DFT results

## Ga<sub>4</sub>InAsSb<sub>4</sub> in No. 160
BEEF-vdW results
calculated energy band gap: 0.00 eV

## MoCs<sub>2</sub>OBr<sub>5</sub> in No. 107, -3% isotropic strain within the (001) plane
HSE06 results
calculated energy band gap: 2.35 eV

## γ-InSe in R3m, -2% biaxial strain in the (0001) plane
HSE06+D3(BJ) results
calculated energy band gap: 1.56 eV
lab value: unstrained InSe (γ, R3m): band gap 1.29 eV

## Sn4Se3S in Cm
HSE06 results
calculated energy band gap: 1.10 eV
lab value: Sn4Se3S (alloy, Pnma): band gap 0.94 eV (300 K)

## AuLuF<sub>6</sub> in No. 148
HSE06 results
calculated energy band gap: 0.00 eV

## CoRhCaP<sub>2</sub> in No. 119, +4.5% [110]/[001] shear strain
r²SCAN+rVV10 results
calculated energy band gap: 0.00 eV

## Al<sub>2</sub>Fe<sub>7</sub> in No. 164
HSE12s results
calculated energy band gap: 0.00 eV

## La<sub>2</sub>SrBaI<sub>10</sub> in No. 5
PBEsol results
calculated energy band gap: 2.13 eV

## RhMnTiGe in No. 216, +1.6% isotropic strain within the (001) plane
HISS results
calculated energy band gap: 1.09 eV

## InSc<sub>2</sub>N<sub>3</sub> in No. 164, -3.6% isotropic strain within the (0001) plane
PBE0 results
calculated energy band gap: 2.52 eV

## AlBN<sub>2</sub> in No. 160, +0.75% [1-100]/[0001] shear strain
LDA results
calculated energy band gap: 2.87 eV

## Ge<sub>3</sub>S<sub>3</sub>Se<sub>2</sub>Te in No. 156, same cell size and shape as Hf<sub>3</sub>S<sub>3</sub>Se<sub>2</sub>Te
LDA results
calculated energy band gap: 0.00 eV

## Ga<sub>2</sub>InP<sub>3</sub> in No. 119, +2.4% isotropic strain within the (001) plane
MS1 results
calculated energy band gap: 1.35 eV

## NiRhCa in No. 74
HSE06 results
calculated energy band gap: 0.00 eV

## TiPbSc<sub>2</sub>O<sub>6</sub> in No. 146
WC results
calculated energy band gap: 2.50 eV

## As3AlN3P in P3m1
PBEsol results
calculated energy band gap: 0.00 eV

## MgSnSe<sub>2</sub> in No. 186, uniaxial strain ∥ [1-100]: +1.6%, transverse dimensions constant
HSE06 results
calculated energy band gap: 1.51 eV

## zinc-blende aluminium nitride, uniaxial strain ∥ [110]: -3%, transverse dimensions constant
evGW0@r²SCAN results
calculated energy band gap: 5.09 eV
lab value: unstrained AlN (zinc blende, F-43m): band gap 5.34 eV (indirect)

## RhSrKF<sub>6</sub> in No. 149
HISS results
calculated energy band gap: 5.93 eV

## HgSr in No. 221
HSE06 results
calculated energy band gap: 0.00 eV

## NbNiCuIn in F-43m
rSCAN results
calculated energy band gap: 0.00 eV

## gallia in No. 148, same cell size and shape as Al<sub>2</sub>O<sub>3</sub>
HSE06 results
calculated energy band gap: 5.96 eV
lab value: unstrained Ga2O3 (β, monoclinic): band gap 4.6 eV (direct, approximate)

## Cu<sub>2</sub>MgGeTe<sub>4</sub> in No. 121, +3% isotropic strain within the (001) plane
HSE06 results
calculated energy band gap: 0.84 eV

## MoCuAl2 in P4/mmm
WC results
calculated energy band gap: 0.00 eV

## CdZn5S4Se2 in P3m1
PBEsol results
calculated energy band gap: 0.77 eV

## Mg3V2O8 in Cmce
DD-RSH-CAM results
calculated energy band gap: 6.97 eV
lab value: optical gap 3.85 eV (fundamental absorption boundary, optical absorption)

## Cd<sub>3</sub>ZnS<sub>3</sub>Se in No. 156, pressurized to 1 GPa
DSH results
calculated energy band gap: 2.27 eV

## Hg<sub>2</sub>Pb<sub>2</sub>Se<sub>3</sub>Te in No. 156
N12-SX results
calculated energy band gap: 0.64 eV

## anatase TiO2 in I41/amd, -1% biaxial strain in the (100) plane
HSE06 results
calculated energy band gap: 3.60 eV
lab value: unstrained TiO2 (anatase, I41/amd): band gap 3.2 eV

## YPt2Cu in P4/mmm
HSE06 results
calculated energy band gap: 0.00 eV

## BaGe<sub>2</sub>Br<sub>6</sub> in No. 12
GW (G₀W₀@HSE06) results
calculated energy band gap: 3.84 eV

## HgPbSe<sub>2</sub> in No. 160
r²SCAN+rVV10 results
calculated energy band gap: 0.80 eV